Calculated properties

[DFT-PBE] AgSn2 (Fm-3m): volume = 26.7 Å3/atom
[PET-OMAD-S (machine-learned potential)] Sc3Al2N5 (C2/m): volume = 10.1 Å3/atom
[DFT-PBE] Y2Fe14Ga3C2 (C2/m, #12): volume = 12.8 Å3/atom
[SevenNet-0 (machine-learned potential)] GaBP2 (P-4m2, #115): volume = 15.7 Å3/atom
[DFT (LDA)] ordered Hf0.5Zr0.5O2 (P-4m2, #115), -1.6% uniaxial strain parallel to [110]: volume = 10.6 Å3/atom
[PET-MAD-S 1.6 (machine-learned potential)] ordered SrCuSi0.5Ge0.5 (Pmm2, #25), biaxially strained by -2% in the (001) plane: volume = 22.5 Å3/atom
[rigid-ion Morse (force field)] Sr2SnTiO6 (Fm-3m): volume = 12.7 Å3/atom
[DFT-PBEsol] hcp Pt (P63/mmc), +3% biaxial strain in the (0001) plane: volume = 15.5 Å3/atom [measured: unstrained Pt (Fm-3m): volume = 15.08 Å³/atom (diffraction)]
[DFT-PBE] CsCl-type ruthenium monosilicide: volume = 12.7 Å3/atom
[DFT-r2SCAN] delafossite CuInO2 (R-3m), +2.25% biaxial strain in the (11-20) plane: volume = 14.0 Å3/atom [measured: unstrained CuInO2 (R-3m): volume = 13.60 Å³/atom (diffraction)]
[PET-OMat-S (machine-learned potential)] Cr2Cu2C (P4/mmm) (remark: not the ground state): volume = 11.7 Å3/atom
[DFT-PBEsol] PbSn (F-43m, #216): volume = 37.8 Å3/atom
[DFT-r2SCAN] NaMgAlSe3 (C2/c, #15): volume = 24.5 Å3/atom
[SevenNet-0 (machine-learned potential)] TiNbSi4 (Amm2, #38): volume = 14.8 Å3/atom
[MACE-MPA-0 (machine-learned potential)] Au2Cl3 (R-3c, #167): volume = 23.9 Å3/atom
[DFT-PBEsol] ordered GaP0.5As0.25Sb0.25 (I-4, #82), biaxially strained by -0.8% in the (110) plane: volume = 22.3 Å3/atom
[MACE-MPA-0 (machine-learned potential)] AgCrSSe (R3m, #160): volume = 20.2 Å3/atom
[DFT (LDA)] tetragonal STO (I4/mcm, #140): volume = 11.5 Å3/atom [measured: volume = 11.84 Å³/atom (diffraction)]
[Tersoff (force field)] Ge2Si3 (Imm2): volume = 21.0 Å3/atom
[DFT-r2SCAN] PtOS (P4/nmm, #129): volume = 12.7 Å3/atom
[DFT-PBE] SrSnBi2 (I4/mmm, #139), +1.6% uniaxial strain parallel to [110]: volume = 32.2 Å3/atom
[DFT-r2SCAN] ordered Ba1.5Sr0.5H3NSe6 (P-6, #174): volume = 24.0 Å3/atom
[DFT-PBEsol] MnP-type PdGe (Pnma): volume = 15.8 Å3/atom [measured: volume = 15.75 Å³/atom (diffraction)]
[DFT-PBE] ordered GeZr0.5Ti0.5O3 (I4mm, #107) (remark: doubtful): volume = 14.1 Å3/atom
[MACE-MPA-0 (machine-learned potential)] famatinite Cu3SbS4 (I-42m, #121): volume = 19.9 Å3/atom [measured: volume = 19.55 Å³/atom (diffraction)]
[DFT-PBEsol] ordered Mg0.5Cd0.5Te (P3m1, #156), at a pressure of 4 GPa: volume = 31.1 Å3/atom
[DFT-PBEsol] SnGe3Te4 (Cmmm): volume = 26.9 Å3/atom
[PET-OMat-S (machine-learned potential)] ordered PbS0.5Te0.5 (R-3m, #166): volume = 31.0 Å3/atom
[DFT-PBE] TiMo2NiSi4 (Pm, #6): volume = 13.8 Å3/atom
[DFT-PBE] Ag5CuIn2 (Pmm2, #25), +1% uniaxial strain parallel to [010]: volume = 18.3 Å3/atom
[MACE-MPA-0 (machine-learned potential)] MnCd3O4 (P4/mmm, #123): volume = 13.2 Å3/atom
[DFT-PBEsol] Ta2Se5 (Cmmm, #65): volume = 27.5 Å3/atom